DFT results

According to PET-MAD-S 1.6 (machine-learned potential), Bi₃La₇N₂ (Cmmm) has an energy of formation of -1.14 eV per atom.
According to PBEsol, Cd₂Pb₂Se₅Sn (R-3m) has an energy of formation of -0.49 eV per atom.
According to PET-OMAD-S (machine-learned potential), Zr2Ge (P-62m) has an energy of formation of -0.77 eV per atom.
According to SOGGA, Co₄Ge₅Hf₆Si (Cm) has an energy of formation of -0.82 eV per atom.
At the HSE06 level, AuLaYZn (P4mm) (remark: doubtful: it includes the strain energy of another functional's geometry) shows an energy of formation of -0.60 eV per atom.
At the PBEsol level, ZrTi3Ge2 (I4mm) shows an energy of formation of -0.72 eV per atom.
According to N12, antifluorite Mg₂Si has an energy of formation of -0.06 eV per atom. When it is measured, the formation enthalpy is -67 kJ/mol.
According to MACE-MPA-0 (machine-learned potential), Ba2Ir2S3O (Pm) has an energy of formation of -1.14 eV per atom.